When tetragonal STO ((001) plane strained biaxially by -2%) is calculated with PBE0, the calculated smallest valence-to-conduction band gap at the same k-point is 4.234 eV. Measurements on unstrained SrTiO3 (perovskite, I4/mcm) find a band gap of 3.26 eV (single crystal, 3 K, optical absorption).
When tetragonal GeWO$_{5}$ [I4mm] (at p = 8 GPa) is calculated with GLLB-SC, the calculated smallest valence-to-conduction band gap at the same k-point is 4.172 eV.
We ran HSE06@PBE on wurtzite gallium nitride ((0001) plane strained biaxially by +3%) and found that its calculated smallest valence-to-conduction band gap at the same k-point is 2.768 eV. Measurements on unstrained GaN (wurtzite, P63mc) find a band gap of 3.5 eV (300 K).
We ran PBEsol on rhombohedral MgCd$_{3}$Zn$_{3}$Se$_{7}$ [R3m] (+4.5% (0001) biaxial strain, out-of-plane dimension fixed) and found that its calculated smallest valence-to-conduction band gap at the same k-point is 0.645 eV.
We ran RPBE on orthorhombic ordered ZnS$_{0.2}$Se$_{0.6}$Te$_{0.2}$ [Imm2] ((001) plane strained biaxially by +0.8%) and found that its calculated smallest valence-to-conduction band gap at the same k-point is 0.979 eV.
We ran HSE06@PBE on trigonal ordered In$_{0.5}$Ga$_{0.5}$S$_{0.5}$Se$_{0.5}$ [P3m1] ((0001) plane strained biaxially by -3%) and found that its calculated smallest valence-to-conduction band gap at the same k-point is 2.016 eV.
When Ga2PAs [Cm] (-1.6% uniaxial strain along [001]) is calculated with HSE06@PBE, the calculated smallest valence-to-conduction band gap at the same k-point is 1.643 eV. Experiment gives GaP0.5As0.5 (alloy, F-43m) a smallest direct gap of 2.04 eV (polycrystal, 1e+17 carriers per cm³, 300 K, electroreflectance).
We ran LDA on monoclinic MgGeO$_{2}$ [C2/m] (at p = 20 GPa) and found that its calculated smallest valence-to-conduction band gap at the same k-point is 2.702 eV.
When YCuTe2 [P3m1] (+1.2% biaxial strain in the (10-10) plane) is calculated with PBEsol, the calculated smallest valence-to-conduction band gap at the same k-point is 1.171 eV.
We ran PBE0@PBE on monoclinic zirconium silicate [P2/c] and found that its calculated smallest valence-to-conduction band gap at the same k-point is 6.596 eV.
When cubic Ba$_{2}$SnTiO$_{6}$ [Fm$\bar{3}$m] ((001) plane strained biaxially by -1%) is calculated with PBE0, the calculated smallest valence-to-conduction band gap at the same k-point is 5.129 eV.
We ran rSCAN on orthorhombic C$_{2}$Si$_{5}$ [Imma] and found that its calculated smallest valence-to-conduction band gap at the same k-point is 0.936 eV.
We ran GW (G0W0@PBE) on trigonal ZrPCl [P3m1] ((0001) plane strained biaxially by +1.6%) and found that its calculated smallest valence-to-conduction band gap at the same k-point is 2.660 eV.
When SrZrO2Br2 [P4mm] is calculated with PBE0@PBE, the calculated smallest valence-to-conduction band gap at the same k-point is 4.779 eV.
We ran LDA on monoclinic ordered GaP$_{0.5}$As$_{0.25}$Sb$_{0.25}$ [Cm] and found that its calculated smallest valence-to-conduction band gap at the same k-point is 0.265 eV.
We ran r2SCAN on a sheet of WSe2 (+1% biaxial strain in its plane) and found that its calculated smallest valence-to-conduction band gap at the same k-point is 1.524 eV.
We ran GW (G0W0@PBE) on tetragonal barium aluminum tantalate [P4/mmm] and found that its calculated smallest valence-to-conduction band gap at the same k-point is 2.892 eV.
We ran PBE0 on tetragonal ordered PbZr$_{0.5}$Ti$_{0.5}$O$_{3}$ [P4/mmm] and found that its calculated smallest valence-to-conduction band gap at the same k-point is 4.079 eV.
When InGaAlP3 [Cm] (at 1 GPa) is calculated with GW (G0W0@PBE), the calculated smallest valence-to-conduction band gap at the same k-point is 2.327 eV.
When monoclinic selenium disulfide [C2] ((010) plane strained biaxially by +2%) is calculated with PBE0, the calculated smallest valence-to-conduction band gap at the same k-point is 2.760 eV.
We ran PBE+D3 on a sheet of InGaSe2 and found that its calculated smallest valence-to-conduction band gap at the same k-point is 1.567 eV.
We ran HSE06@PBE on monoclinic ordered In$_{0.25}$Al$_{0.5}$Ga$_{0.25}$P$_{0.25}$As$_{0.75}$ [Pm] (+1.5% (001) biaxial strain, out-of-plane dimension fixed) and found that its calculated smallest valence-to-conduction band gap at the same k-point is 1.675 eV.
We ran GW (G0W0@PBE) on orthorhombic Al$_{3}$PSb$_{2}$ [Imm2] and found that its calculated smallest valence-to-conduction band gap at the same k-point is 1.508 eV.
We ran PBEsol on tetragonal AgLiBeS$_{2}$ [I$\bar{4}$m2] and found that its calculated smallest valence-to-conduction band gap at the same k-point is 2.299 eV.